Computed values

| Crystal | Symmetry | Case | Theory | Volume [Å^3/atom] | measured |
|---|---|---|---|---|---|
| ordered InGa$_{0.5}$Al$_{0.5}$O$_{3}$ | P$\bar{6}$m2 | +1% equibiaxial strain in (0001) | DFT (PBEsol) | 11.6 | - |
| Si$_{5}$C$_{7}$ | Amm2 | under 2 GPa | DFT-LDA | 11.9 | - |
| MgSn$_{5}$O$_{6}$ | Cm | - | PBE+D3(BJ) | 17.2 | - |
| In$_{3}$Ga$_{2}$AlP$_{6}$ | P3m1 | - | DFT (PBEsol) | 22.7 | - |
| TaWN$_{2}$ | P3m1 | -0.8% equibiaxial strain in (0001) | DFT (PBE) | 12.5 | - |
| Ca2TaO4 | Cmce | - | DFT (PBEsol) | 13.1 | - |
| Zr2Al3C4 | P63/mmc | -2% uniaxial strain along [11-20] | DFT (PBE) | 11.9 | - |
| ordered GaP$_{0.5}$As$_{0.25}$Sb$_{0.25}$ | Amm2 | - | PET-OMat-S (machine-learned potential) | 23.8 | - |
| VMo$_{2}$As | I$\bar{4}$2m | - | DFT (PBE) | 15.0 | - |
| CuBiS$_{3}$ | C2/m | under 6 GPa | PET-OMAD-S (machine-learned potential) | 18.9 | - |
| PtNi$_{4}$Cu$_{5}$ | P4/mmm | - | rev-vdW-DF2 | 11.7 | - |
| ZrNbCN | P4mm | -3% equibiaxial strain in (001) | PET-OMAD-S (machine-learned potential) | 10.9 | - |
| ordered Ga$_{0.5}$Al$_{0.5}$Sb | P$\bar{4}$m2 | - | PET-MAD-S 1.6 (machine-learned potential) | 29.2 | - |
| SnWS$_{4}$ | Imma | +1.5% equibiaxial strain in (001) | DFT (PBE) | 24.3 | - |
| Mg$_{2}$ZnO$_{3}$ | P$\bar{3}$m1 | [0001] axis strained uniaxially by +1.6% | PET-OMat-S+D3(BJ) (machine-learned potential) | 9.6 | - |
| ordered InP$_{0.75}$As$_{0.25}$ | Cm | +0.5% equibiaxial strain in (001) | r2SCAN meta-GGA | 26.6 | - |
| Nb$_{2}$CPb | P6$_{3}$/mmc | - | DFT (PBEsol) | 16.1 | - |
| δ-TiCu | P4/mmm | [100] axis strained uniaxially by +2.4% | DFT (PBEsol) | 13.7 | unstrained TiCu (P4/mmm): volume 14.08 Å³/atom (diffraction) |
| NbSi6C7 | R3m | - | DFT (PBE) | 11.0 | - |
| Ta$_{3}$VO$_{10}$ | Amm2 | - | r2SCAN+rVV10 | 16.1 | - |
| AuAsF$_{4}$ | Cmmm | - | rev-vdW-DF2 | 16.6 | - |
| hcp yttrium | P6$_{3}$/mmc | - | DFT (PBEsol) | 31.4 | volume 33.79 Å³/atom (diffraction) |
| wurtzite aluminum arsenide | P6$_{3}$mc | [11$\bar{2}$0] axis strained uniaxially by -3.6% | RPBE | 23.5 | unstrained AlAs (F-43m): volume 22.67 Å³/atom (diffraction) |
| TiSi$_{4}$C$_{5}$ | R3m | -1% equibiaxial strain in (0001) | GFN1-xTB (tight binding) | 11.1 | - |
| YAlN2 | P3m1 | - | PET-OMat-S+D3(BJ) (machine-learned potential) | 14.0 | - |
| RuRhAl2 | P2/m | - | PET-MAD-S 1.6 (machine-learned potential) | 13.3 | - |
| Pt$_{2}$Ge | Pnma | - | DFT (PBEsol) | 15.3 | - |
| GeSiO4 | Fmmm | at 12 GPa | PET-OMat-S+D3(BJ) (machine-learned potential) | 17.7 | - |
| hcp Ni | P63/mmc | -0.8% biaxial strain in the (11-20) plane | ADP (force field) | 10.8 | unstrained Ni (Fm-3m): volume 10.94 Å³/atom (293 K, diffraction) |
| TaW$_{3}$S$_{8}$ | Pmm2 | +2% equibiaxial strain in (010) | r2SCAN+D3(BJ) | 18.9 | - |
| ordered NiGe$_{0.5}$Si$_{0.5}$ | Pmc2$_{1}$ | [100] axis strained uniaxially by +1.5% | DFT (PBEsol) | 12.5 | - |
| ordered Zr$_{0.5}$Ti$_{0.5}$Nb$_{2}$N$_{3}$ | C2 | -0.8% equibiaxial strain in (001) | PET-OMAD-S (machine-learned potential) | 10.5 | - |